With r²SCAN+rVV10 with HSE06 band edges, we obtain for hexagonal CdS(11-20) on top of monoclinic HfO2(111), lattice match 2 a valence band step from HfO2 to CdS of 1.41 eV and a conduction band step from HfO2 to CdS of -2.06 eV.

Calculations on MgZnIn2N2S2 (Pca21) (carriers: electrons) with DFT-HSE06 yield an effective mass m* of electrons along the axis of smallest mass from the HSE06 hybrid functional of 0.17 mₑ, a HSE06 electron effective mass along the heaviest direction of 0.33 mₑ, an assured electron DOS mass mde calculated with the HSE06 hybrid functional of 0.21 mₑ, a HSE06 Fermi surface complexity factor for electrons of 1, an assured n-type complexity factor calculated with the HSE06 hybrid functional of 1 and a smallest HSE06 direct gap between the first and second conduction bands near the band edge of 1.94 eV.

Calculations on P42/mnm RuO2(110) on Fm-3m Li2Te(110) with r²SCAN+rVV10 (remark: this method failed a lab check: work of separation) yield an ideal work of separation (W_sep) of 1.52 J/m².

With r²SCAN+rVV10, we obtain for AlB2-type YSi2(10-10) grown on hexagonal BN(0001) (remark: this method failed a lab check: work of separation) an ideal work of separation (W_sep) of 0.314 J/m².

With r²SCAN+rVV10, we obtain for cubic TbNiSb(100) grown on tetragonal Ba2ZrO4(001) an ideal work of separation (W_sep) of 0.947 J/m², a smallest cross-interface atomic separation of 1.87 Å and a dipole potential step across the interface of 2.61 eV.

Calculations on the PbTiO3/NaSbO3 interface, strained to Ca0.5Pb0.5Zr0.5Ge0.5O3 (001) with a dielectric-dependent hybrid with spin–orbit coupling (remark: this method failed a lab check: barrier for electrons) yield a conduction band step from PbTiO3 to NaSbO3 of -1.16 eV.

With DFT-r2SCAN, we obtain for spinel ZnCo2O4 a calculated electronic band gap of 1.64 eV. Experiment gives ZnCo2O4 (Fd-3m) a band gap of 1.3 eV (film, x-ray photoemission and absorption with optical spectroscopy).

Calculations on P-421c Pd4Se(100) on F-43m ZnS(110) with r²SCAN+rVV10 yield a smallest cross-interface atomic separation of 2.34 Å and a dipole potential step across the interface of -0.222 eV.